We ran HSE06 on Ta3Sn (Cmmm, no. 65) and found that its average volume per atom is 18.5 A^3/atom. Measurements on Ta3Sn (Pm-3n) find a volume of 18.36 Å³/atom (diffraction).

We ran PET-MAD-S 1.6 (machine-learned potential) on Pb3MgS4 (R-3m, no. 166) and found that its average volume per atom is 24.4 A^3/atom.

We ran MACE-MPA-0 (machine-learned potential) on CaNb2O6 (C2/m) (+1% biaxial strain in the (001) plane) and found that its average volume per atom is 14.5 A^3/atom. When unstrained CaNb2O6 (Pbcn) is measured, the volume is 12.41 Å³/atom (diffraction).

We ran MS-PBEl on NbRuPd (P63/mmc, no. 194) and found that its average volume per atom is 15.3 A^3/atom.

When TaNbSb2O10 (Amm2, no. 38) is calculated with r²SCAN+D3(BJ), the average volume per atom is 16.7 A^3/atom.

When WB2 (Cmmm, no. 65) is calculated with PBEsol, the average volume per atom is 8.7 A^3/atom. When WB2 (P6/mmm) is measured, the volume is 8.03 Å³/atom (diffraction).

When RaCaSe2 (R-3m) is calculated with SOGGA, the average volume per atom is 31.1 A^3/atom.

We ran SevenNet-0 (machine-learned potential) on ordered Ga0.75Al0.25P (P-4m2, no. 115) (-1.5% biaxial strain in the (001) plane) and found that its average volume per atom is 20.6 A^3/atom.